compound & symmetry & system & method & result & measured \\
\hline
Li4SrN2 & I41/amd & temperature: 600, bands: hse06, doping: 20 & Boltzmann transport at a constant relaxation time (r2SCAN's bands fitted to HSE06's, with spin-orbit coupling) & thermopower at 600 K for electron doping of 10²⁰ cm⁻³ within the constant scattering time approximation -87 uV/K; conductivity effective mass at an electron concentration of 10²⁰ cm⁻³ and 600 K 0.35 m0; n-type Fermi surface complexity factor Nv*K* at 10²⁰ cm⁻³ and 600 K 0.9; maximum n-type power factor at 600 K (τ = 10 fs) 6.3 μW/(cm K²); n-type PF_max (best axis, 600 K, τ = 10 fs) 7.3 μW/(cm K²); n-type power factor anisotropy at 600 K (best-axis peak over worst-axis value at the same doping) 1.2 & - \\
ScOI & P4/nmm & - & HSE06 with spin-orbit coupling & Eg,dir − Eg (HSE06+SOC) 0.41 eV; Eg(HSE06) − Eg(HSE06+SOC) 0.05 eV & - \\
HgNbO3 & P21/c & - & DFT (r2SCAN) & calculated Kane parameter Ep for the transition across the lowest direct bandgap 0.04 eV & - \\
LiHS & Ama2 & - & vdW-DF3-opt2 & mass per unit volume 1.44 g cm⁻³; energy relative to the most stable decomposition products -24 meV/atom & LiHS (P42/mmc): density = 1.38 g/cm³ \\
LiOH & P4/nmm & - & HSE06+D3 & enthalpy of formation -1.7 eV/atom & formation enthalpy = -484.93 kJ/mol (298.15 K) \\
LaAcC4 & C2/m & - & DFT (r2SCAN) & mean atomic volume 18 Å3/atom & - \\
Mo2S3 & P21/m & - & r2SCAN+rVV10, from the Fermi surface & average Drude plasma frequency 2.85 eV & - \\
NaYN & P4/nmm & - & DFT-PBEsol & mean atomic volume 21 Å3/atom & - \\
Ni3ZnGaGe & P-6m2 & - & DFT (r2SCAN) & enthalpy of formation -0.3 eV/atom & - \\
Ba3SbF4 & P4/mmm & - & HSE06, on r2SCAN+rVV10's cells & derivative of the HSE06 energy gap with respect to ln V -3.64 eV; pressure derivative of the HSE06 energy gap 72.6 meV per GPa & - \\
K3Pd2As4 & Amm2 & - & r2SCAN+rVV10 & highest plasma frequency ωp in any direction 2.91 eV; ratio of the highest to the intermediate plasma energy ħω_p 2.6 & - \\
YAu2Si2 & I4/mmm & - & DFT (r2SCAN) & mass per unit volume 9.74 g cm⁻³; energy relative to the most stable decomposition products 7 meV/atom; cohesive energy (E_coh) 4.66 eV/atom; DOS(EF) 0.23 per eV per atom & - \\
YBO3 & R-3c & - & DFT (r2SCAN) & high-frequency dielectric constant ε∞ 3.18; lowest optical phonon frequency at Γ 108 1/cm; highest Γ-point phonon frequency including LO–TO splitting 1371 1/cm & - \\
DyTl2In & P4/mmm & - & DFT-PBEsol & direction-averaged CLTE (PBEsol, full QHA, T = 300 K) 22.4 ppm/K; PBEsol percentage of the other modes' thermal expansion cancelled at 300 K by phonons that stiffen on expansion 0.0 %; mismatch between the PBEsol mean linear thermal expansion coefficient at 300 K and 21 × 10⁻⁶ K⁻¹ 1.5 ppm/K & - \\
NaCuTe & Pnma & - & hybrid DFT (HSE06) & mean atomic volume 22 Å3/atom & NaCuTe (P4/nmm): volume = 22.73 Å³/atom (diffraction) \\
CsGa2SnGe3Te2 & Amm2 & - & DFT (r2SCAN) & plasma frequency anisotropy ωp,mid/ωp,min 3.6 & - \\